TaCoCu2Al4 intermetallic (space group P4/mmm, No. 123)
functional: MACE-MPA-0 (machine-learned potential)
remark: doubtful: it relaxed to a cell whose proportions differ from the given one's by over 8%
cell volume per atom: 13.8 A^3/atom

scandium bismuth selenide (Sc4BiSe3) (space group Fmmm, No. 69)
functional: SevenNet-0 (machine-learned potential)
cell volume per atom: 22.8 A^3/atom

indium gallium phosphide (InGaP2) (space group P3m1, No. 156), biaxial ε_∥ = -0.75%, (0001) plane
functional: GFN1-xTB (tight binding)
cell volume per atom: 23.9 A^3/atom

NiIr2Se4 (space group C2/m)
functional: BEEF-vdW
cell volume per atom: 19.0 A^3/atom

tantalum rhenium telluride (TaReTe4) (space group Pmmn, No. 59)
functional: rev-vdW-DF2
cell volume per atom: 25.8 A^3/atom

cobalt aluminum silicide (Co2AlSi) (space group Fm-3m, No. 225), ferromagnetic
functional: OFR2
cell volume per atom: 10.7 A^3/atom

Fe5CoZn2 intermetallic (space group Pbam, No. 55)
functional: DFT-r2SCAN
cell volume per atom: 12.0 A^3/atom

Ni3AuO (space group Pm-3m)
functional: PET-MAD-S 1.6 (machine-learned potential)
cell volume per atom: 11.3 A^3/atom

C8H10ClN3O (space group P-1, No. 2), under 1 GPa
functional: PET-OMAD-S+D3(BJ) (machine-learned potential)
remark: doubtful: it relaxed to a cell whose proportions differ from the given one's by over 8%
cell volume per atom: 8.9 A^3/atom
measured: C8H10ClN3O (P-1) at ambient pressure: volume 10.06 Å³/atom (150 K, diffraction)

Ga4BP5 (space group I-4m2, No. 119)
functional: GFN1-xTB (tight binding)
cell volume per atom: 20.3 A^3/atom

Ga2SbPAs2 (space group Imm2)
functional: DFT-r2SCAN
cell volume per atom: 25.4 A^3/atom

ZnIn2Se4 (space group R3m)
functional: rev-vdW-DF2
cell volume per atom: 26.7 A^3/atom
measured: ZnIn2Se4 (I-4): volume 26.60 Å³/atom (diffraction)